DFT results

Task: estimate the DFT (PBEsol) result for the (10-10) surface of NpIrSn (P-62m) (19.0 Å film).
Answer: magnetization M 1.14 μ_B/atom

Q: What does DFT (PBEsol) give for the rhombohedral intermetallic PdNi₇(112̄0) surface (R3̄m) (6.3 Å slab)?
A: The magnetization M is 0.66 μ_B/atom.

Q: What does r²SCAN+rVV10 give for cubic intermetallic VCo (Pm3̄m)?
A: The magnetization M is 0.98 μ_B/atom.

Task: estimate the hybrid DFT (HSE06) result for a slab cut parallel to the (100) plane of indium selenide (In₈Se) (approximately 11 Å thick, with Fe on the outermost In sites).
Answer: magnetization M 0.73 μ_B/atom

Task: estimate the hybrid DFT (HSE06) result for a (110)-oriented surface of cubic cobalt nickel zinc germanide (CoNiZnGe) (F4̄3m) (4.0 Å slab).
Answer: magnetization M 0.46 μ_B/atom

Task: estimate the DFT (PBEsol) result for a (0001) film of Ru2Co5 (about 14 Å thick ({111} on the underlying cubic axes), with Ir for the outermost Ru).
Answer: magnetization M 1.30 μ_B/atom

Q: What does DFT-LDA give for a slab cut parallel to the (0001) plane of intermetallic Co₃Pd (approximately 8 Å thick)?
A: The magnetization M is 1.38 μ_B/atom.

Task: estimate the r²SCAN+SOC result for orthorhombic USSe (Pnma).
Answer: magnetization M 0.64 μ_B/atom
When it is measured, the net moment is 0.363 μB/atom (at 2 K, by SQUID magnetometry, on a single crystal).

Task: estimate the rev-vdW-DF2 result for orthorhombic TiCl₂I (Cmcm) (remark: doubtful: the cell's symmetry or starting geometry may have kept it from a lower structure).
Answer: magnetization M 0.04 μ_B/atom

Q: What does r²SCAN+rVV10 give for monoclinic Hf₂VSe₂S₄ (C2/m)?
A: The magnetization M is 0.12 μ_B/atom.

Task: estimate the rVV10 result for monoclinic hafnium vanadium tin sulfide (HfVSnS₆) (Cm).
Answer: magnetization M 0.11 μ_B/atom

Task: estimate the DFT (PBEsol) result for a (110) film of La8Zn (about 8 Å thick ({100} on the underlying cubic axes), with Sm for the outermost La).
Answer: magnetization M 4.33 μ_B/atom

Task: estimate the BEEF-vdW result for rhombohedral magnesium zinc vanadium oxide (MgZn₃V₂O₈) (R3̄m).
Answer: magnetization M 0.14 μ_B/atom

Task: estimate the DFT (r2SCAN) result for a slab cut parallel to the (010) plane of intermetallic YPtAg (film thickness ~14 Å, plane indexed on the ordered lattice, Nd replacing the outermost Y atoms) (remark: doubtful: the cell isn't fully relaxed).
Answer: magnetization M 0.40 μ_B/atom

Task: estimate the hybrid DFT (HSE06) result for NaCl-type PuAs.
Answer: magnetization M 2.50 μ_B/atom
Experiment gives PuAs (Fm-3m) a saturation moment per atom of 0.175 μB.

Task: estimate the DFT (PBEsol) result for a (112̄0)-oriented surface of hexagonal chromium nitride (CrN₂) (P6̄m2) (5.4 Å slab).
Answer: magnetization M 0.30 μ_B/atom

Q: What does DFT (PBEsol) give for a slab cut parallel to the (110) plane of intermetallic MnAu₈Cu₂ (film thickness ~8 Å, plane indexed on the ordered lattice, Ag replacing the outermost Au atoms)?
A: The magnetization M is 0.39 μ_B/atom.

Q: What does DFT-LDA give for orthorhombic intermetallic Rh₃Ni₅ (Cmmm) (remark: doubtful)?
A: The magnetization M is 0.11 μ_B/atom.

Task: estimate the DFT-LDA result for a slab cut parallel to the (001) plane of intermetallic PdNi (approx. thickness: 9 Å, orientation: {311} (parent cubic basis), substitution: Pt for outermost Pd).
Answer: magnetization M 0.51 μ_B/atom

Q: What does PBEsol+SOC give for the trigonal Ce₂O₂S(112̄0) surface (P3̄m1) (3.9 Å slab)?
A: The magnetization M is 0.38 μ_B/atom.

Q: What does MS-PBEl give for cubic intermetallic HfTiFeIr (F4̄3m)?
A: The magnetization M is 0.24 μ_B/atom.

Q: What does OFR2 give for CuNiV2O7 (Cc)?
A: The magnetization M is 0.27 μ_B/atom.

Task: estimate the optPBE-vdW result for the rhombohedral intermetallic Co₄Pd(101̄1) surface (R3̄m) (4.4 Å slab).
Answer: magnetization M 1.50 μ_B/atom

Task: estimate the DFT-LDA result for a (001)-oriented surface of orthorhombic calcium chromium nitride (Ca₃CrN₃) (Cmcm) (10.0 Å slab).
Answer: magnetization M 0.14 μ_B/atom

Q: What does DFT (PBEsol) give for rhombohedral magnesium zinc vanadium oxide (Mg₃ZnV₂O₈) (R3̄m)?
A: The magnetization M is 0.14 μ_B/atom.

Task: estimate the DFT (PBEsol) result for a (100) film of CeCu2Si2 (about 8 Å thick, with Nd for the outermost Ce).
Answer: magnetization M 0.39 μ_B/atom

Task: estimate the rev-vdW-DF2 result for MnAlTe4 (P2/m).
Answer: magnetization M 0.44 μ_B/atom

Q: What does hybrid DFT (HSE06) give for the tetragonal intermetallic Pd₃Ni(100) surface (I4/mmm) (7.6 Å slab) (remark: doubtful: the cells may be in different spin or electronic states, so their differences needn't come from the stated change)?
A: The magnetization M is 0.55 μ_B/atom.

Task: estimate the rVV10+U result for tetragonal praseodymium copper antimonide (PrCuSb₂) (P4/nmm).
Answer: magnetization M 0.50 μ_B/atom
In experiments on it, the saturation moment per atom is 0.35 μB (layered tetragonal, single crystal, in a saturating field, along c, 3 K, SQUID magnetisation).

Task: estimate the hybrid DFT (HSE06) result for a (100)-oriented surface of orthorhombic gallium manganese tungsten oxide (Ga₂MnWO₈) (Cmmm) (9.5 Å slab).
Answer: magnetization M 0.25 μ_B/atom

Task: estimate the DFT (PBEsol) result for a slab cut parallel to the (100) plane of intermetallic W₂Pt₄Ni₃ (film thickness ~8 Å, plane indexed on the ordered lattice, Co replacing the outermost Ni atoms).
Answer: magnetization M 0.13 μ_B/atom

Task: estimate the hybrid DFT (HSE06) result for cubic intermetallic CrIrGa₂ (Fm3̄m).
Answer: magnetization M 0.84 μ_B/atom